Calculated properties

At the HSE03 level, a 2D form of Al4InGaSe6 shows a theoretical energy band gap of 2.61 eV.
In experiments on bulk Ta (Im-3m), the band gap is 0 eV (a metal, no gap). According to DFT-PBE, an α-Ta(001) slab (d_slab = 21.3 Å) has a theoretical energy band gap of 0.00 eV.
In experiments on bulk Zr (hexagonal, P63/mmc), the band gap is 0 eV (a metal, no gap). At the DFT-PBEsol level, an α-Zr(10-11) slab (d_slab = 12.1 Å) shows a theoretical energy band gap of 0.00 eV.
At the DFT (LDA) level, Ti2NbMoSi8 (space group C222) shows a theoretical energy band gap of 0.00 eV.
According to DFT-HSE06, a BeZnO2(11-20) slab (space group P3m1) (d_slab = 4.5 Å) has a theoretical energy band gap of 4.27 eV.
According to DFT-r2SCAN, IrCoAl2 (space group Fm-3m) has a theoretical energy band gap of 0.00 eV.
According to DFT-r2SCAN, the (0001) surface of D019 Ti3Ga (space group P63/mmc) (6.9 Å film) has a theoretical energy band gap of 0.00 eV.
According to HSE06@PBE, PbZrS2F2 (space group P4mm) has a theoretical energy band gap of 2.55 eV.